First-principles data

H4NiSr2 (Pnma, no. 62) was studied in r2SCAN, where its cell volume per atom equals 13 A^3/atom. Within r2SCAN, Cs3YO3 (C2/m) is found to have a cell volume per atom of 27 A^3/atom. Within r2SCAN, chalcopyrite AgInS2 (I-42d) is found to have a cell volume per atom of 25 A^3/atom. When it is measured, the volume is 24.16 Å³/atom (diffraction). Within r2SCAN, ClCr2CuSSe2 (P4_1, no. 76) is found to have a cell volume per atom of 19 A^3/atom. Within PBE, B2C2Sc (Pbam, no. 55) is found to have a cell volume per atom of 9 A^3/atom. Within r2SCAN, BBr10K3Zr (R3c, no. 161) is found to have a cell volume per atom of 37 A^3/atom. Li5O3Tl (R3m, no. 160) was studied in r²SCANh, where its cell volume per atom equals 11 A^3/atom. O3Rb3Rh (Cmcm, no. 63) was studied in r2SCAN, where its cell volume per atom equals 23 A^3/atom. Within r2SCAN, Fe2HfP (I4/mmm, no. 139) is found to have a cell volume per atom of 13 A^3/atom. V3SiB4 (Pmmm) was studied in PBE, where its cell volume per atom equals 9 A^3/atom. Within r2SCAN, As2Fe4La (P4_2/mnm, no. 136) is found to have a cell volume per atom of 16 A^3/atom. Within r²SCANh, ClMn (R-3m, no. 166) is found to have a cell volume per atom of 22 A^3/atom. Heusler AlRu2Ti was studied in r2SCAN, where its cell volume per atom equals 14 A^3/atom. Within r²SCAN+rVV10, Cl4Li2V (Imma, no. 74) is found to have a cell volume per atom of 19 A^3/atom. Within r2SCAN, BeCLi2O4 (I-4, no. 82) is found to have a cell volume per atom of 7 A^3/atom. Within r2SCAN, YZr3Si4 (Pmma) is found to have a cell volume per atom of 19 A^3/atom. Ba5F29Ni5 (P1, no. 1) was studied in r²SCAN+U, where its cell volume per atom equals 14 A^3/atom. Within r²SCAN0, CsCl-type BrRb is found to have a cell volume per atom of 35 A^3/atom. In experiments on BrRb (Fm-3m), the volume is 40.65 Å³/atom (diffraction). Within r2SCAN, Ba2Cd2CrO2Sb2 (I4/mmm, no. 139) is found to have a cell volume per atom of 23 A^3/atom. Cd3O8V2 (C2/m, no. 12) was studied in r2SCAN, where its cell volume per atom equals 13 A^3/atom. Within r2SCAN, LiMnCl3 (P-1) is found to have a cell volume per atom of 21 A^3/atom. F6MnV (P4_2nm, no. 102) was studied in r²SCAN+U, where its cell volume per atom equals 13 A^3/atom. Within r2SCAN, Ba3Nb2O8 (C2/m, no. 12) is found to have a cell volume per atom of 16 A^3/atom. In experiments on Ba3Nb2O8 (R-3m), the volume is 17.29 Å³/atom (diffraction). Within PBE+D3, BrH3Si (Cmc2_1, no. 36) is found to have a cell volume per atom of 17 A^3/atom. Ag3Fe2O5 (C2/m) was studied in r²SCAN+U, where its cell volume per atom equals 13 A^3/atom. MgGa2Se4 (I-4) was studied in HSE06+D3, where its cell volume per atom equals 24 A^3/atom. Within r²SCAN+U+rVV10, Rb2CrSnCl6 (I4/mmm) is found to have a cell volume per atom of 29 A^3/atom. K2NaBP2 (C2/m) was studied in r²SCAN+rVV10, where its cell volume per atom equals 27 A^3/atom. Experimentally, it has a volume of 27.16 Å³/atom (diffraction). CMg4N4 (P2/m, no. 10) was studied in r2SCAN, where its cell volume per atom equals 15 A^3/atom. Within r2SCAN, La2Si4YZr2 (P2_1/c, no. 14) is found to have a cell volume per atom of 23 A^3/atom. Within r2SCAN, Hf2SnTa2 (R-3m, no. 166) is found to have a cell volume per atom of 20 A^3/atom. Within r2SCAN, N6TaTh2V (P2_1/c, no. 14) is found to have a cell volume per atom of 12 A^3/atom.